DFT results

According to r²SCAN, Zn3MgO4 (P6_3mc) has a volume of 12 Å³ per atom.
At the r²SCAN level, V15IrTiMg31O72 (P3) shows a density of 4.04 g/cm³, an energy above competing phases of 73 meV/atom and a cohesive energy of 5.59 eV/atom.
According to r²SCAN, the (113) Au5NiCa6 surface (P4/mmm) (nonmagnetic calculation) has a surface energy of 0.7 J/m².
At the r²SCAN level, Zr2Sc3CsN6 (P-3m1) shows a bulk modulus of 163 GPa.
At the r2SCAN+rVV10 level, the (10-10) Ge11MoTe8Se4 surface (P3m1) (remark: perhaps lowered by a distortion) shows a surface energy of 0.4 J/m².
In experiments on Sr3BO3P (P63/mmc), the volume is 19.02 Å³/atom (diffraction). At the r²SCAN level, Sr3BO3P (P6_3/mmc) shows a volume of 19 Å³ per atom.
In experiments on Ni2Ge (Pnma), the formation enthalpy is -110.1 kJ/mol, or -0.3804 eV/atom. According to BEEF-vdW, Co2Si-type Ni2Ge (compare: mixture) has a formation energy in BEEF-vdW of -0.269 eV per atom, a spread of the formation energy over BEEF-vdW's ensemble of 0.114 eV per atom, a spread of the energy above the mixture of its competing phases of 17 meV per atom and a share of the ensemble in which it lies below the mixture of its competing phases of 59 %.
According to r²SCAN, Pd2B (Pa-3) has a bulk modulus of 211 GPa.
At the r²SCAN level, TmSbO4 (P-1) shows a volume of 12 Å³ per atom.
According to r²SCAN, Au2Ca2O7 (Imma) has a density of 7.13 g/cm³, an energy above competing phases of 147 meV/atom and a cohesive energy of 4.04 eV/atom.
According to r²SCAN, the (201) Mn5Si surface (C2/m) has a surface energy of 1.9 J/m².
At the r²SCAN level, ZnCa2N2 (I4/mmm) shows a density of 3.61 g/cm³, an energy above competing phases of -120 meV/atom and a cohesive energy of 3.91 eV/atom.
According to r²SCAN, CaTaO3 (Pnma) has a bulk modulus of 185 GPa.
According to r²SCAN, the (110) surface of NiNbO4 (C2/m) has a surface energy of 1.0 J/m².
According to r2SCAN+rVV10, InZnSbTe (R3m) has a density of 5.64 g/cm³, an energy above competing phases of 43 meV/atom and a cohesive energy of 2.73 eV/atom.
According to the study of doping limits (r2SCAN+rVV10, against HSE06's band edges), Sn2GeO6 (Pbcn) has a p-type doping limit above the valence-band top of 1.21 eV and a n-type doping limit below the conduction-band bottom of -1.91 eV.
According to r²SCAN, Sc6Cs2S9 (P-31m) has a volume of 24 Å³ per atom.
According to r²SCAN, BeRb2SiS4 (C2/c) has a magnetic moment of 0.0 μB per atom.
According to r2SCAN+rVV10, the (010) surface of TlScO2(OH)2 (Pm) has a surface energy of 1.1 J/m².
According to r2SCAN+rVV10, the (31-1) Mg5Ca3F16 surface (P2_1/c) has an ionization energy of 8.4 eV.
According to r²SCAN, HfAu7 (Fm-3m) has a density of 17.98 g/cm³, a cohesive energy of 3.86 eV/atom and a states at Fermi level of 0.535 per eV per atom.
At the r²SCAN level, Ni9SiTe2 (P-4m2) shows a density of 7.89 g/cm³, an energy above competing phases of 62 meV/atom, a cohesive energy of 4.41 eV/atom and a states at Fermi level of 0.73 per eV per atom.
At the r²SCAN level, In2IrCa (Pnma) shows a magnetic moment of 0.0 μB per atom.
At the r²SCAN level, AlReGe (Cmcm) shows a density of 11.08 g/cm³, an energy above competing phases of 42 meV/atom and a cohesive energy of 5.17 eV/atom.